Calculated properties

TmHg (Pm-3m, cubic) was studied in DFT (r2SCAN), where its largest spin moment on one atom equals 1.454 μB.

Zr$_{2}$PtNiSn$_{2}$ (R3m, rhombohedral) (+3% uniaxial strain along [1-100], other dimensions held) was studied in DFT (r2SCAN), where its calculated smallest direct gap equals 1.136 eV.

CuAlSiSe$_{4}$ (I-4, tetragonal) (+3% biaxial strain in the (001) plane) was studied in DFT (LDA), where its volume equals 22.5 Å³/atom.

cubic boron phosphide was studied in LAK, where its volume equals 11.8 Å³/atom. Experimentally, BP (F-43m) has a volume of 11.77 Å³/atom (diffraction).

Within rev-vdW-DF2, NiPS$_{3}$ (nickel phosphorus trisulfide) (C2/m, monoclinic) (+1% biaxial strain in the (001) plane, other dimensions held) is found to have a net moment of 0.00 μB/atom.

Within GFN1-xTB (tight binding), SnPb$_{3}$Se$_{4}$ (Cmmm, orthorhombic) (+1.5% biaxial strain in the (001) plane) is found to have a volume of 25.4 Å³/atom.

Within PBE+D3(BJ), ordered Al$_{2}$S$_{1.5}$Se$_{1.5}$ (P2/m, monoclinic) (+1.5% uniaxial strain along [100]) (remark: doubtful) is found to have a hole mass (harmonic mean over directions) of 0.571 m_e.

Within PET-OMat-S (machine-learned potential), MnTiP$_{2}$ (P-3m1, trigonal) is found to have an energy of formation of -0.85 eV/atom.

Zr$_{2}$NiZnGe$_{2}$ (Immm, orthorhombic) (-2.4% biaxial strain in the (010) plane) was studied in DFT (PBEsol), where its lattice constant a equals 3.624 Å, its lattice constant b equals 3.905 Å, its lattice constant c equals 13.21 Å, its density equals 8.027 g/cm³, its mean distance to the nearest neighbour equals 2.561 Å and its shortest distance from Ni to its first shell of neighbours equals 2.460 Å.

ordered CuIn$_{0.75}$Ga$_{0.25}$O$_{2}$ (C2/m, monoclinic) was studied in DFT (PBEsol), where its mean distance from the Ga site to its 6 nearest neighbours equals 2.038 Å.

ordered In$_{0.5}$Ga$_{0.5}$S$_{0.5}$Se$_{0.5}$ (P3m1, trigonal) was studied in MACE-MPA-0+D3(BJ) (machine-learned potential), where its volume equals 25.9 Å³/atom.

Li3AsO4 (Pmn21) (-1.2% uniaxial strain along [001]) was studied in SCAN (remark: doubtful), where its hole mass (harmonic mean over directions) equals 2.861 m_e.

ordered PbHf$_{0.5}$Ti$_{0.5}$O$_{3}$ (I4mm, tetragonal) (at 7.5 GPa) was studied in WC, where its hole mass (harmonic mean over directions) equals 0.466 m_e.

Within SevenNet-0+D3(BJ) (machine-learned potential), NaLaZr$_{2}$O$_{6}$ (Pmma, orthorhombic) (Pmma order with 67% unlike pairs) is found to have an energy of formation of -3.23 eV/atom.

rutile nickel fluoride was studied in DFT (PBEsol), where its volume equals 10.9 Å³/atom. When it is measured, the volume is 11.11 Å³/atom (diffraction).

Within DFT (PBEsol), BaVO$_{2}$S (Pmm2, orthorhombic) (spins alternating (001) planes) is found to have a density of states within about 0.4 eV of the Fermi level of 0.454 states/eV per atom, a largest spin moment on one atom of 0.657 μB and an energy relative to the ferromagnetic start of 4.75 meV per V atom.

ordered SrZr$_{0.5}$Ti$_{0.5}$O$_{3}$ (I4/m, tetragonal) was studied in DFT (LDA) (remark: doubtful: it includes the strain energy of another functional's geometry), where its energy of formation equals -3.59 eV/atom.

ZnWO$_{4}$ (zinc tungstate) (C2/c, monoclinic) was studied in rVV10 (remark: doubtful), where its lattice constant b equals 12.69 Å.

A sheet of MoS$_{2}$ (molybdenum disulfide) was studied in DFT (LDA), where its calculated band gap equals 1.88 eV.

Within PET-OMAD-S (machine-learned potential), ordered Mg$_{0.5}$Zn$_{0.5}$Cu$_{3}$ (P4/mmm, tetragonal) is found to have a shear modulus (Hill average) of 49.82 GPa, a Young's modulus (Hill average) of 131.1 GPa, an elastic constant C11 of 151.5 GPa, an elastic constant C12 of 95.99 GPa, an elastic constant C13 of 103.9 GPa and an elastic constant C33 of 155.2 GPa.

trigonal barium disilicide (P-3m1, trigonal) was studied in DFT (PBEsol), where its density of states within about 0.2 eV of the Fermi level equals 0.378 states/eV per atom and its mean Fermi velocity equals 5.831 10⁵ m/s.

Within WC, Cr$_{2}$Te$_{3}$ (chromium(III) telluride) (R-3, rhombohedral) is found to have a net moment of 1.21 μB/atom. As measured, Cr2Te3 (P-31c) has a net moment of 0.8 μB/atom (from magnetisation measurements).

Within DFT (r2SCAN), ordered K$_{0.5}$Li$_{0.5}$NbO$_{3}$ (C2, monoclinic) (+0.8% biaxial strain in the (001) plane) is found to have a volume of 14.1 Å³/atom.

Within DFT (PBE), GdYP2 (R-3m) is found to have a density of states within about 0.2 eV of the Fermi level of 0.100 states/eV per atom, a spin polarisation near the Fermi level of 26.07 % and a largest spin moment on one atom of 6.787 μB.